## Nb5Pt (Cmmm)
PET-OMat-S (machine-learned potential) results
average volume per atom: 18 Å3/atom

## Al5P3As2 (R3m)
PET-OMat-S (machine-learned potential) results
average volume per atom: 22 Å3/atom

## L12 ZrRh3 (Pm-3m)
HSE03 results
average volume per atom: 15 Å3/atom
observed: volume = 14.68 Å³/atom (diffraction)

## W3V (Fm-3m)
DFT (PBEsol) results
average volume per atom: 15 Å3/atom

## Sr2Au (Fm-3m)
SevenNet-0 (machine-learned potential) results
average volume per atom: 38 Å3/atom

## Ba2SrZn3O6 (C2)
DFT (PBEsol) results
average volume per atom: 16 Å3/atom

## Ba2HfO4 (Pbam)
r2SCAN meta-GGA results
average volume per atom: 17 Å3/atom

## ZrNi2Si2 (I4/mmm), -2.25% biaxial strain in the (110) plane
DFT (PBEsol) results
average volume per atom: 13 Å3/atom
observed: unstrained ZrNi2Si2 (I4/mmm): volume = 13.61 Å³/atom (diffraction)